{"compound": "MgHfPtZn", "space_group": "F4̄3m, #216", "system": "(001) biaxial strain, ε = +1.5%", "method": "MACE-MPA-0 (machine-learned potential)", "remark": "without LO-TO splitting", "highest zone-center phonon frequency [cm⁻¹]": 257}
{"compound": "InGa₂BAs₄", "space_group": "Pmm2, #25", "method": "MACE-MPA-0 (machine-learned potential)", "remark": "without LO-TO splitting", "highest zone-center phonon frequency [cm⁻¹]": 393}
{"compound": "YPdCu₄", "space_group": "R3m, #160", "method": "r2SCAN", "remark": "without LO-TO splitting", "highest zone-center phonon frequency [cm⁻¹]": 306}
{"compound": "AuAsTe", "space_group": "Cm, #8", "method": "optB88-vdW", "remark": "without LO-TO splitting", "highest zone-center phonon frequency [cm⁻¹]": 201}
{"compound": "layered LiCoO₂", "method": "PBEsol", "remark": "without LO-TO splitting", "highest zone-center phonon frequency [cm⁻¹]": 586, "experimental value": "highest zone-centre phonon 595 cm⁻¹ (rhombohedral layered, Raman spectroscopy)"}
{"compound": "Ti₂GaGe₃", "space_group": "Amm2, #38", "system": "(001) biaxial strain, ε = +0.8%", "method": "PBEsol", "remark": "without LO-TO splitting", "highest zone-center phonon frequency [cm⁻¹]": 291}
{"compound": "YZn2Ge", "space_group": "P4/mmm", "system": "+1.6% biaxial strain in the (001) plane", "method": "LDA", "remark": "without LO-TO splitting", "highest zone-center phonon frequency [cm⁻¹]": 228}
{"compound": "Co3N", "space_group": "P6322", "method": "PBEsol", "remark": "without LO-TO splitting", "highest zone-center phonon frequency [cm⁻¹]": 592}
{"compound": "Zr₂N₂S", "space_group": "P3̄m1, #164", "method": "PET-OMAD-S (machine-learned potential)", "remark": "without LO-TO splitting", "highest zone-center phonon frequency [cm⁻¹]": 582}
{"compound": "double antiperovskite Li₆OSI₂", "method": "PBEsol", "remark": "without LO-TO splitting", "highest zone-center phonon frequency [cm⁻¹]": 541}
{"compound": "NiSi", "space_group": "Pmmn, #59", "system": "shear strain of +1.12% between the [001] and [010] directions", "method": "PET-OMat-S (machine-learned potential)", "remark": "without LO-TO splitting", "highest zone-center phonon frequency [cm⁻¹]": 411, "experimental value": "NiSi (Pnma): highest zone-centre phonon 398 cm⁻¹ (film, Raman scattering at room temperature)"}
{"compound": "InAl₄P₅", "space_group": "R3m, #160", "system": "pressure: 4.5 GPa", "method": "r2SCAN", "remark": "without LO-TO splitting", "highest zone-center phonon frequency [cm⁻¹]": 501}
{"compound": "Fr₂WOCl₅", "space_group": "I4mm, #107", "system": "(001) biaxial strain, ε = +1%", "method": "r2SCAN", "remark": "without LO-TO splitting", "highest zone-center phonon frequency [cm⁻¹]": 972}
{"compound": "BaSe₃", "space_group": "C2/m, #12", "method": "PET-OMat-S (machine-learned potential)", "remark": "without LO-TO splitting", "highest zone-center phonon frequency [cm⁻¹]": 167}
{"compound": "PtTe₅", "space_group": "Cmmm, #65", "system": "pressure: 4.5 GPa", "method": "rVV10", "remark": "without LO-TO splitting", "highest zone-center phonon frequency [cm⁻¹]": 153}
{"compound": "Zr₂Co₂NiPd", "space_group": "C2/m, #12", "method": "SevenNet-0 (machine-learned potential)", "remark": "without LO-TO splitting", "highest zone-center phonon frequency [cm⁻¹]": 290}